DFT results

crystal; symmetry; case; method; cell volume per atom [A^3/atom]; measured
LaY3Sb2Se2; Pm; -; PET-OMAD-S (machine-learned potential); 26.9; -
La2CoSn; R3m; -; PET-OMat-S (machine-learned potential); 26.2; -
cesium tetrafluoroaurate; Immm; -; SevenNet-0 (machine-learned potential); 20.7; -
α-quartz germanium dioxide; -; -3% biaxial strain in the (0001) plane; PET-OMAD-S (machine-learned potential); 13.0; unstrained GeO2 (P3121): volume 13.54 Å³/atom (298 K, diffraction)